Computed values

wurtzite BP (P63mc) / DFT (PBE) / energy relative to zinc blende 11.00 meV/atom
body-centered cubic molybdenum / DFT-LDA / N(E) within ~0.2 eV of EF 0.627 states/eV per atom / average Fermi velocity 8.069 10⁵ m/s / G_Hill 126.1 GPa / Hill-averaged Young's modulus 330.6 GPa / C11 507.4 GPa / C12 181.9 GPa [experiment: shear modulus 125.6 GPa (bcc, polycrystal, 293 K), Young's modulus 329 GPa (wire), C11 460 GPa (single crystal, 293 K, ultrasonic), C12 176 GPa (bcc)]
In2Al3As2Sb3 (#8) / PET-OMat-S (machine-learned potential) (remark: without LO-TO splitting) / highest phonon wavenumber at q = 0 (without LO–TO splitting) 319 cm^-1
NaBeSb (#194), -0.8% equibiaxial strain in (0001) / DFT (PBEsol) / cell parameter a 4.107 Å / c lattice constant 9.205 Å / mass per unit volume 3.797 g/cm³ / mean nearest-neighbour distance 2.682 Å / shortest Na–neighbor distance in the first coordination shell 3.304 Å / maximum first-shell bond length around sodium 3.304 Å [experiment: unstrained NaBeSb (Ni2In type, P63/mmc): density 3.71 g/cm³ (directly measured density); unstrained NaBeSb (P63/mmc): a = 4.144, c = 9.32 Å (single crystal, powder and single-crystal diffraction)]
Mg2Bi (P6/mmm) / DFT (PBE) (remark: doubtful) / N(E) within ~0.2 eV of EF 0.545 states/eV per atom / average Fermi velocity 8.908 10⁵ m/s
Al3P3N8 (#166) / PET-OMAD-S (machine-learned potential) / lowest optical phonon frequency at Γ (imaginary shown as negative) 270.4 cm^-1
otavite (cadmium carbonate) / DFT (PBE) / lowest optical phonon frequency at Γ (imaginary shown as negative) 94.87 cm^-1 / relative permittivity εr (electronic contribution, averaged over directions) 3.322 / static refractive index n(0) averaged over directions 1.823 / birefringence (ne − no) -0.253 [experiment: refractive index 1.607 (calcite type, at 589 nm, along c)]
ScAg2Mg (Fm-3m) / WC / N(E) within ~0.2 eV of EF 0.663 states/eV per atom / average Fermi velocity 5.307 10⁵ m/s
ordered Ge0.25Si0.75O2 (#47), uniaxially strained by -0.5% along [001] / SCAN / conduction-band effective mass 0.44 mₑ
AgCuAl6 (#187), at 2.5 GPa / PET-OMAD-S (machine-learned potential) / mean atomic volume 16.2 Å^3/atom
Mo6Co7 (R-3m), -0.8% biaxial strain in the (0001) plane / DFT (PBEsol) / magnetic moment 0.12 Bohr magnetons per atom
ordered Sn0.3Ge0.3Si0.4 (#44), uniaxially strained by -0.75% along [010] / SevenNet-0 (machine-learned potential) / elastic strain energy 0.210 meV/atom / uniaxial tensile stress (negative in compression) -0.372 GPa